KMgBi intermetallic in P4/nmm, No. 129, under +2.25% shear between [100] and [001] by PET-OMAD-S (machine-learned potential) (remark: without LO-TO splitting) → maximum zone-center phonon frequency (no LO-TO splitting) 240 1/cm
yttrium scandium indium nitride YScIn2N4 in R-3m, No. 166, ε_[11-20] = -4.5%, uniaxial by r2SCAN → average Poisson strain 1.224 %
ordered Sn0.375Si0.625 in P3m1, No. 156 by GFN1-xTB (tight binding) (remark: without LO-TO splitting) → maximum zone-center phonon frequency (no LO-TO splitting) 444 1/cm
cubic BaZrO3 in Pm-3m, at 8 GPa, started as Pm-3m by GLLB-SC → theoretical Eg 6.3 eV; vs measured: BaZrO3 (Pm-3m) at ambient pressure: band gap 4.93 eV (powder, diffuse reflectance)
magnesium mercury sulfide Mg5HgS6 in P3m1, No. 156 by PET-OMat-S (machine-learned potential) → enthalpy of formation -1.2 eV/atom
SiC (carborundum) in P63/mmc, No. 194, pressure: 2 GPa by GFN1-xTB (tight binding) (remark: without LO-TO splitting) → maximum zone-center phonon frequency (no LO-TO splitting) 905 1/cm; vs measured: SiC (3-layer polytype, F-43m) at ambient pressure: highest zone-centre phonon 795 cm⁻¹ (Raman)
CeB2C2 in P4/mbm, No. 127 by PET-OMat-S (machine-learned potential) → V/N 11 Å3/atom; vs measured: volume 11.22 Å³/atom (diffraction)
VSe2 (vanadium(IV) selenide), ultrathin sheet by PBEsol → WF 5.1 eV
lead germanide Pb3Ge5 in Cm, No. 8 by PBE → ρ 6.644 g/cm3, average nearest-neighbor distance 2.606 Å, cell parameter a 16.45 Å, cell parameter along the b axis 4.407 Å, c-axis length 7.643 Å, lattice angle β of the conventional cell 117.3 degrees
ordered PbZr0.5Ti0.5O3 in Pmm2, No. 25, (010) biaxial strain, ε = +1.2% by PET-MAD-S 1.6 (machine-learned potential) → strain energy per atom 2.283 meV atom⁻¹, average in-plane normal stress (+ tensile, − compressive) 2.133 GPa
lithium lead titanium oxide Li2PbTiO4 in I-4m2, No. 119, pressure: 4 GPa by LDA+U (remark: doubtful) → CBM effective mass 0.88 mₑ
gallium aluminum oxide GaAlO3 in Pm-3m, No. 221 by PW91 → density of states N(E) averaged over approximately EF ± 0.2 eV 0.459 states/eV per atom
Ti4SSe6Te in P3m1 by rev-vdW-DF2 → density of states N(E) averaged over approximately EF ± 0.4 eV 0.361 states/eV per atom
SnO2 (stannic oxide) in P6222, No. 180 by HSE06@PBE → theoretical Eg 3.5 eV; vs measured: SnO2 (rutile, P42/mnm): band gap 3.7 eV
half-Heusler titanium cobalt antimonide by PBE → Poisson's ratio νH in the Hill approximation 0.275, vL (polycrystal) 5.707 km s⁻¹, shear sound speed (polycrystalline) 3.180 km s⁻¹, θD from elastic constants 409.7 K; vs measured: longitudinal speed of sound 5.691 km/s (half-Heusler, ceramic), transverse speed of sound 3.23 km/s (half-Heusler, ceramic), Debye temperature 416 K (polycrystal, from elastic constants, from speeds of sound)
hafnium vanadium oxide HfVO4 in Cmmm, No. 65, ε_[001] = -1.5%, uniaxial by PBE → magnetic moment 0.2 μ_B/atom